Calculated properties

crystal & symmetry & case & measured & method & result \\
\hline
V$_{2}$Nb$_{2}$Ti$_{3}$N$_{7}$ & R3m & +1.5% equibiaxial strain in (0001) & - & PBEsol & density of states within about 0.4 eV of the Fermi energy 0.587 states/eV per atom; mean in-plane stress (negative in compression) 7.018 GPa \\
ZrTa2Ti3Sn3 & Amm2 & - & - & r²SCAN+SOC & density of states within about 0.2 eV of the Fermi energy 0.529 states/eV per atom \\
Ni$_{7}$Ti & P$\bar{6}$m2 & - & - & r²SCAN+rVV10 & density of states within about 0.2 eV of the Fermi energy 1.328 states/eV per atom; DOS spin polarization near E$_{F}$ -70.52 %; max. atomic spin moment m$_{s}$ 0.668 μB \\
Ba2ZnS3 & Pnma & +1.6% biaxial strain in the (001) plane, other dimensions held & unstrained Ba2ZnS3 (Pnma): band gap 3.18 eV (powder, optical absorption spectrum) & HSE06 & calculated lowest direct band-gap energy E$_{dir}$ 2.953 eV; hole conductivity effective mass (directional harmonic mean) 0.780 m_0; strain energy 4.211 meV atom⁻¹; mean in-plane stress (negative in compression) 1.530 GPa \\